formula; space group; case; method; remark; result; observed
FeCo2Pt3Ni2; P4mm; (110) surface, 3.8 Å film; PBEsol+DMFT; -; "largest lasting moment of a d shell in the paramagnet 2.868 μB; largest instantaneous moment of a d shell 2.994 μB"; -
monoclinic BiIn3S6; P21/m; -; r2SCAN; -; mean distance from Bi to its 7 nearest neighbours 2.917 Å; -
monoclinic KRbCd2Ir2Cl12; C2; -; HSE06; -; computed band gap 3.83 eV; -
tetragonal BSi2As; I-42d; (110) slab, d_slab = 9.0 Å; HSE06; doubtful: it includes the strain energy of another functional's geometry; surface energy 1.74 J/m2; -
Hf4CuAg3Ge8; I-42m; -; r2SCAN; -; "density 10.11 g/cm³; mean distance to the nearest neighbour 2.699 Å; lattice constant a 5.401 Å; lattice constant c 18.95 Å; mean distance from Cu to its 8 nearest neighbours 2.674 Å; mean distance from Ag to its 8 nearest neighbours 2.698 Å"; -
triclinic Ni2Cu13; P-1; -; PET-OMat-S (machine-learned potential); -; lowest optical phonon at the zone centre (negative if imaginary) 110.4 cm⁻¹; -
orthorhombic Y2ScAu; Imm2; (100) slab, d_slab = 5.4 Å; r2SCAN; -; "mean distance to the nearest neighbour 2.926 Å; distance between the film's outermost nuclei 3.745 Å; shortest distance between two atoms 2.652 Å"; -
monoclinic Cs3RbAu2P2; Pm; neutral P monovacancy (V_{P}) (6-fold site), 32-atom supercell; vdW-DF-cx; doubtful: the moment doesn't fit the electron count, so bands are partly filled on this k-mesh; "net spin moment of the cell 0.596 μB; largest spin moment on one atom 0.090 μB"; -
tetragonal SrNbIr2Al; I-4m2; -; r2SCAN; -; density of states within about 0.4 eV of the Fermi level 0.774 states/eV per atom; -
tetragonal HfZr2Ag; P4/mmm; (110) slab, d_slab = 11.1 Å; r2SCAN; -; surface energy 1.77 J/m2; -
monoclinic BaSr2CaSe4; P2/m; Sb replacing Se (Sb_{Se}) (next to 2 Ba, 1 Ca and 3 Sr), site fraction 1/16; r2SCAN; -; "computed widest gap near the Fermi level 1.317 eV; computed gap between filled and empty levels 0.330 eV"; -
tetragonal bismuth niobate (BiNbO4); I41/a; -; PBEsol; -; volume 13.2 Å³/atom; BiNbO4 (P-1): volume = 13.55 Å³/atom (diffraction)
tetragonal In2GaAs2Sb; I-4m2; (100) slab, d_slab = 4.3 Å; vdW-DF2; -; electron affinity 4.45 eV; -
monoclinic ZrMoTe4; Cm; nanosheet, 2-layer stack; v2-sregTM; doubtful: the average over energy may be far from the value at the Fermi level itself, and can even change the other way; density of states within about 0.2 eV of the Fermi level 0.629 states/eV per atom; -
tetragonal YPt2Cu2; I4/mmm; neutral Pt monovacancy (V_{Pt}), 25-atom supercell; r2SCAN+SOC; -; density of states within about 0.4 eV of the Fermi level 0.338 states/eV per atom; -
monoclinic YAgSnPbS4; P2/m; -; PBEsol; doubtful; "mean electronic relative permittivity 12.55; long-wavelength refractive index (mean over directions) 3.543"; -
monoclinic ordered Si2Se0.75S0.25; Cm; -; rev-vdW-DF2; doubtful: it relaxed to a cell whose proportions differ from the given one's by over 8%; volume 22.5 Å³/atom; -
PtAu5Sn6Sb6; P1; far pair; HSE06; doubtful: it includes the strain energy of another functional's geometry; interaction energy of the pair (negative for attraction) -0.012 eV; -
tetragonal germanium diselenide (GeSe2); I-42d; Mo replacing Ge (Mo_{Ge}), site fraction 1/10; r2SCAN+D3(BJ); -; substitution energy 0.73 eV; -
Ti4MoCo3; P4/mmm; (110) surface, 8.5 Å film; r2SCAN+rVV10; -; surface energy 2.38 J/m2; -
SrMgAg5; I-4m2; (100) surface, 3.6 Å film; r2SCAN; -; "mean distance to the nearest neighbour 2.824 Å; distance between the film's outermost nuclei 2.740 Å; shortest distance between two atoms 2.724 Å"; -
tetragonal Zr2AuAg; I4/mmm; (100) slab, d_slab = 6.3 Å; HSE06; doubtful: it includes the strain energy of another functional's geometry; surface energy 1.46 J/m2; -
monoclinic ZrNbNO3; P21; -; r2SCAN; -; volume 11.3 Å³/atom; -
antiperovskite Sr3SnO; -; As replacing Sn (As_{Sn}), x_As = 14.3%; HSE06; -; "computed widest gap near the Fermi level 0.262 eV; computed gap between filled and empty levels 0.000 eV"; -